Calculated properties

compound & symmetry & system & functional & remark & volume [Å³ per atom] & experiment \\
\hline
tetragonal LaNiRuAl2 intermetallic & No. 129 & - & r2SCAN meta-GGA & - & 18 & - \\
tetragonal VWMoMn intermetallic & No. 131 & - & r2SCAN meta-GGA & - & 14 & - \\
LaBiO4 & C2/c & - & MACE-MPA-0 (machine-learned potential) & - & 15 & - \\
cubic Ta7Ni intermetallic & No. 229 & - & WC & - & 17 & - \\
hexagonal copper aluminum gallium oxide Cu2AlGaO4 & No. 187 & - & r2SCAN meta-GGA & - & 10 & - \\
hexagonal SrNiO3 & - & +1.5% uniaxial strain along [1-100] & r2SCAN+rVV10 & - & 12 & - \\
triclinic C6H12O6Re2S2 & No. 2 & - & vdW-DF-cx & - & 11 & volume = 11.32 Å³/atom (173 K, diffraction) \\
orthorhombic BeHg4Se3S2 & No. 44 & at 4 GPa & DFT (PBEsol) & - & 23 & - \\
Mg3N2 & P-3m1 & -1.5% biaxial strain in the (11-20) plane & MACE-MPA-0 (machine-learned potential) & - & 11 & - \\
monoclinic C16H8Br2As2O2 & No. 14 & - & r2SCAN+D3(BJ) & doubtful: the cells may differ in a second way, such as a distortion that only some of them made, so their differences needn't come from the stated change & 12 & - \\
monoclinic InAl3N2As2 & No. 8 & at 6 GPa & MACE-MPA-0 (machine-learned potential) & doubtful: it relaxed to a cell whose proportions differ from the given one's by over 8% & 16 & - \\
rhombohedral cadmium titanium carbide CdTi2C & No. 166 & - & PET-OMat-S (machine-learned potential) & - & 15 & - \\
Zr2Ti2Ru3N7 & R3m & -1.5% biaxial strain in the (0001) plane & HSE06 hybrid DFT & - & 10 & - \\
triclinic C2H9N5O7 & No. 2 & - & rVV10 & - & 8 & volume = 8.56 Å³/atom (173 K, diffraction) \\
orthorhombic SnH3BrClF & No. 62 & - & r2SCAN+D3(BJ) & - & 21 & - \\
VMo2Mn6Si3 & C2/m & - & HSE06 hybrid DFT & - & 11 & - \\